First-principles data

According to r2SCAN, strontium subnitride in R-3m has a calculated band-gap energy of 0.00 eV. At the HSE06 level, Sc2MoO6 in P42/mnm shows a calculated band-gap energy of 3.08 eV. At the evGW0 level, Li2Mg30Zn8O39 (lithium magnesium zinc oxide) in Cmmm shows a calculated band-gap energy of 4.29 eV. At the r²SCAN+rVV10 level, Ag2HgSnTe3S in Cm shows a net magnetization of 0.00 μB per atom. At the r²SCANh level, Ag15CuGa8B8O32 in C2 shows a calculated band-gap energy of 1.47 eV. At the r²SCAN+rVV10 level, Y2CI2 in P-3c1 shows a mean atomic volume of 27.6 A^3/atom. At the r2SCAN level, Y5Sc2S8 (yttrium scandium sulfide) in Immm shows a heat of formation of -2.29 eV per atom. At the HSE06 level, Ti13W2O32 (titanium tungsten oxide) in C2 shows a calculated band gap with SOC of 3.93 eV. According to r2SCAN, the (100) surface of Pt5Si3 (platinum silicide) in Pbam has a surface energy of 1.27 J/m^2. At the HSE06 level, Na2Ca4(O2)5 in P2_1/c shows a calculated band-gap energy of 4.64 eV. According to r2SCAN, Ti6TaRu7 in R-3 has a density of 9.54 g/cc, a decomposition energy (negative if stable) of -1 meV atom⁻¹, a cohesive energy E_c of 6.51 eV per atom and a total DOS at the Fermi energy of 0.25 per eV per atom. According to r²SCAN+U (on a learned potential's structures, which DFT didn't relax again where its forces were small, with any size correction from that potential's own relaxations), CaCu3O4 in Pm-3n (ion: O, by: vacancy, directions: 3) has an oxygen vacancy migration energy for three-dimensional diffusion of 0.59 eV. At the r2SCAN level, Sr3PbAl2Sb2O12 in P-4m2 shows a net magnetization of 0.00 μB per atom. According to an estimate of Ce³⁺'s light (r²SCAN+U ΔSCF and a learned potential's force constants), BaSrSF2 in Amm2 has an estimated ΔE_Stokes(Ce³⁺) of 0.28 eV and a predicted full width at half maximum of each of the two Ce³⁺ emission sub-bands at room temperature of 210 meV. According to r2SCAN, intermetallic Cu3Cd2Ga in P6_3/mmc has a net magnetization of 0.00 μB per atom. At the r²SCAN+U level, Ni5SnO8 (nickel tin oxide) in Cmmm shows a net magnetization of 0.00 μB per atom. At the r2SCAN level, the (10-12) surface of NaHfS2 (sodium hafnium sulfide) in P6_3/mmc shows a surface energy of 0.60 J/m^2. At the vdW-DF3-opt2 level, the (001) surface of ordered Zr0.5Ti0.5Se2 in P2/m shows a surface energy of 0.20 J/m^2. At the HSE06 level, Sr2CeRuO6 (strontium cerium ruthenium oxide) in P2_1/c shows a calculated E_g^dir of 1.95 eV. At the r2SCAN level, Ca12Hf5GeO24 in P2/m shows a density of 5.62 g/cc, a decomposition energy (negative if stable) of 31 meV atom⁻¹ and a cohesive energy E_c of 6.45 eV per atom. According to r2SCAN, Mg4VO5 (magnesium vanadium oxide) in R-3m has a calculated band-gap energy of 1.99 eV. At the r²SCAN+rVV10 level, BiInS3 in P21/m shows a net magnetization of 0.00 μB per atom. At the r2SCAN level, Li3V(SO4)3 in P-1 (remark: the magnetic order is undecided) shows a net magnetization of 0.11 μB per atom. At the HSE06 with spin-orbit coupling level, Ba5BeB2N6 in I4/mmm shows a minimum direct gap minus fundamental gap from HSE06 with spin-orbit coupling of 0.57 eV and a decrease in the HSE06 bandgap on including SOC of 0.01 eV. According to HSE06, Ga3Al4SbAs6 in Imm2 has a calculated E_g^dir of 1.38 eV, a calculated band gap with SOC of 1.34 eV, a density of 4.44 g/cc and a decomposition energy (negative if stable) of 15 meV atom⁻¹. At the r²SCAN+U level, LiNi3W4O16 (lithium nickel tungsten oxide) in P-1 shows a net magnetization of 0.21 μB per atom. According to r2SCAN, In2Cr3O12 (indium chromium oxide) in R-3 has a net magnetization of 0.00 μB per atom. According to r2SCAN, the (001) surface of Th5AgIn2 in I4/mcm has an electron work function of 3.38 eV. At the HSE06 level, CaHf7O15 (calcium hafnium oxide) in P1 shows a calculated E_g^dir of 5.86 eV and a calculated band gap with SOC of 5.83 eV. According to r2SCAN, the (12-35) surface of intermetallic TaW2Mo2 in R-3m has a surface energy of 3.45 J/m^2. At the r2SCAN level, HfBe2C2 (hafnium beryllium carbide) in P-3m1 shows a bulk modulus B of 224 GPa. At the HSE06 level, Ba5Si4O8Cl10 in P-3m1 shows a calculated band-gap energy of 5.65 eV.